DFT results

At the r2SCAN level, P2TaNbO8 in Immm shows an atomic volume of 9 Å^3/atom. According to EAM (force field), the Ta-Al compound TaAl4 in C2/m (remark: doubtful: it relaxed to a cell whose proportions differ from the given one's by over 8%) has an atomic volume of 17 Å^3/atom. At the PET-OMat-S (machine-learned potential) level, indium gallium telluride (In3GaTe4) in I422 shows an atomic volume of 33 Å^3/atom. According to r2SCAN, Mg2ZnHgSTe3 in Pmm2 has an atomic volume of 30 Å^3/atom. According to LDA, B2 IrAl has an atomic volume of 13 Å^3/atom. According to WC, Mg2Zn2SeTe3 in Pmm2 has an atomic volume of 30 Å^3/atom. At the MS2 level, molybdenum aluminum nitride (Mo2AlN3) in R32 shows an atomic volume of 10 Å^3/atom. At the SCAN level, Pt in Fm-3m shows an atomic volume of 15 Å^3/atom. Measurements on it find a volume of 15.08 Å³/atom (diffraction).